Calculated properties

Experiment gives Cu3P (P63cm) a volume of 12.48 Å³/atom (diffraction). cubic Cu<sub>3</sub>P (Pm-3m) was studied in r²SCAN, where its volume per atom equals 20.4 Å³/atom.
hexagonal SiGe (P-6m2) (+1.5% (10-10) biaxial strain) was studied in PET-MAD-S 1.6 (machine-learned potential), where its volume per atom equals 21.9 Å³/atom.
Within vdW-DF3-opt1, tetragonal InPb<sub>2</sub> (I4/mmm) is found to have a volume per atom of 29.4 Å³/atom.
orthorhombic MoPd<sub>2</sub> (Immm) was studied in r²SCAN+D3(BJ), where its volume per atom equals 14.6 Å³/atom.
tetragonal TaW<sub>6</sub>Nb (P4/mmm) was studied in HSE06, where its volume per atom equals 16.2 Å³/atom.
trigonal MgCdHg<sub>2</sub>Te<sub>4</sub> (P3m1) was studied in PET-OMat-S (machine-learned potential), where its volume per atom equals 36.2 Å³/atom.
tetragonal Sc<sub>5</sub>Ag<sub>4</sub>Si (P4/mmm) was studied in LDA, where its volume per atom equals 18.3 Å³/atom.
Within HSEsol+SOC, Nb2Mn (I4/mmm) is found to have a volume per atom of 15.2 Å³/atom.
monoclinic MgCd<sub>2</sub>Hg<sub>2</sub>Te<sub>5</sub> (C2/m) (pressure: 2 GPa) was studied in GGA-PBEsol, where its volume per atom equals 26.1 Å³/atom.
When unstrained As2Te3 (C2/m) is measured, the volume is 28.35 Å³/atom (300 K, diffraction). β-As<sub>2</sub>Te<sub>3</sub> (uniaxially strained by +2.4% along [0001]) was studied in SCAN+rVV10, where its volume per atom equals 28.1 Å³/atom.
orthorhombic ZrNb<sub>6</sub>C<sub>2</sub>N<sub>5</sub> (Imm2) was studied in SevenNet-0 (machine-learned potential), where its volume per atom equals 11.4 Å³/atom.
monoclinic Mg<sub>5</sub>CoS<sub>6</sub> (C2/m) was studied in GGA-PBEsol, where its volume per atom equals 16.8 Å³/atom.
Within HSE06, rhombohedral TaIr<sub>3</sub>O<sub>8</sub> (R-3) is found to have a volume per atom of 9.8 Å³/atom.
Within LDA, hexagonal SnMg<sub>2</sub>F<sub>6</sub> (P-62m) (uniaxially strained by -1% along [0001]) is found to have a volume per atom of 12.8 Å³/atom.
Within GGA-PBEsol, rhombohedral Lu<sub>4</sub>Sb<sub>2</sub>BiAs (R3m) (R3m-type order, 20% pairs of dissimilar atoms) is found to have a volume per atom of 26.1 Å³/atom.
Within GGA-PBEsol, trigonal Pd<sub>2</sub>PTe<sub>3</sub> (P-3m1) is found to have a volume per atom of 22.1 Å³/atom.